First-principles data

cubic K₃RhF₆ (Fm3̄m, no. 225) / DFT-r2SCAN / density 3.23 g cm⁻³ / crystal binding energy relative to isolated atoms 3.92 eV/atom
hexagonal Pd₂As / DFT-r2SCAN / density 10.19 g cm⁻³ / decomposition energy (negative if stable) 14 meV atom⁻¹ / crystal binding energy relative to isolated atoms 4.05 eV/atom / electronic density of states at the Fermi level N(E_F) 0.54 per eV per atom; vs experimental value: density = 10.44 g/cm³ (β, Fe2P type (C22), X-ray density)
triclinic AgTcCl₆ (P1̄, no. 2) / r2SCAN+rVV10 / magnetic moment 0.25 μB/atom
cubic Ni₉Ga₇ (Pm3̄m, no. 221) / DFT-r2SCAN / modulus of elasticity in shear 43 GPa / Young's modulus of elasticity 120 GPa
tetragonal ordered Ba₀.₄Sr₀.₆O (I4/mmm, no. 139) / AFQMC on cohesion (against r2SCAN+rVV10) / AFQMC correction to the cohesive energy -0.24 eV/atom
Ba2BiO3I (P2/m) / DFT-HSE06 / calculated energy gap 3.81 eV
orthorhombic Cs₂VO₃ (Cmcm, no. 63) / r2SCAN+U / calculated energy gap 1.21 eV
2H delafossite CuAlO₂ / r2SCANh / calculated E_g^dir 3.63 eV / density 5.17 g cm⁻³ / decomposition energy (negative if stable) -34 meV atom⁻¹; vs experimental value: CuAlO2 (rhombohedral, R-3m): density = 5.104 g/cm³ (X-ray)
tetragonal Ba₂InO₃F (P4/nmm, no. 129) / DFT-r2SCAN / volume per atom 17.4 A^3/atom
trigonal ordered Cs₀.₂₅Rb₀.₅K₀.₂₅S (P3m1, no. 156) / r2SCAN+rVV10 / volume per atom 33.9 A^3/atom
hexagonal LuCo₄B (P6/mmm, no. 191), ISPIN = 1 / DFT-r2SCAN / density 10.14 g cm⁻³ / crystal binding energy relative to isolated atoms 5.01 eV/atom / electronic density of states at the Fermi level N(E_F) 1.062 per eV per atom
LiNbO3-type LiOsO₃ / DFT-PBE / E_f -1.36 eV/atom
orthorhombic CuNiCl₃ (Cmc2₁, no. 36) / r2SCAN+U / largest atomic magnetic moment 1.63 Bohr magnetons / magnetisation μ_0M 0.00 T / ferromagnetic stabilization energy relative to the lowest competing magnetic order -19 meV per magnetic atom
tetragonal K₃Ta(O₂)₄ (I4̄2m, no. 121) / DFT-r2SCAN / density 3.93 g cm⁻³ / decomposition energy (negative if stable) 122 meV atom⁻¹ / crystal binding energy relative to isolated atoms 4.34 eV/atom
orthorhombic CsFeO₂ (P2₁2₁2₁, no. 19), transition: Néel / r2SCAN fit to orders / Weiss constant from a fit to ordered spin states -2204 K / magnon bandwidth W from a fit to the energies of magnetic configurations 199 meV / spin-wave velocity v_sw from exchange constants fitted to different magnetic orders 64.9 km s⁻¹
cubic Cs₂KRuF₆ (Fm3̄m, no. 225) / DFT-r2SCAN / largest atomic magnetic moment 0.64 Bohr magnetons / magnetisation μ_0M 0.06 T / ferromagnetic stabilization energy relative to the lowest competing magnetic order 0.0 meV per magnetic atom
tetragonal Sr₂Ta₃O₉ (P4/mbm, no. 127) / DFT-r2SCAN / volume per atom 13.5 A^3/atom
Sr4Fe4O11 (Pmm2) / DFT-r2SCAN / largest atomic magnetic moment 3.65 Bohr magnetons / magnetisation μ_0M 0.00 T / ferromagnetic stabilization energy relative to the lowest competing magnetic order -175 meV per magnetic atom; vs experimental value: Sr4Fe4O11 (orthorhombic oxygen-vacancy-ordered perovskite, Cmmm): ordered moment = 3.55 μB (powder, for Fe, neutron diffraction)
hexagonal LaCo₃ (P6₃/mmc, no. 194), double counting: fixed, kelvin: 600 / PBEsol+DMFT at 600 K with a fixed double counting / share of the density of states projected onto magnetic ions at the poorer gap edge in dynamical mean-field theory (0 if there is no gap or a wide band sets it) 0.0 %
trigonal BiMg₂AlSe₅ (P3m1, no. 156) / DFT-r2SCAN / volume per atom 24.9 A^3/atom
tetragonal CaOs₄B₄ (P4₂/n, no. 86) / DFT-PBE / compression modulus 242 GPa
tetragonal Na₂MgSnS₄ (I4̄, no. 82) / r2SCAN+rVV10 / density 2.65 g cm⁻³ / crystal binding energy relative to isolated atoms 3.64 eV/atom
orthorhombic K₄NaTlO₄ (I222, no. 23) / DFT-r2SCAN / E_f -1.26 eV/atom
rhombohedral Li₃Cu₂As₂ (R3̄m, no. 166) / DFT-r2SCAN / magnetic moment 0.00 μB/atom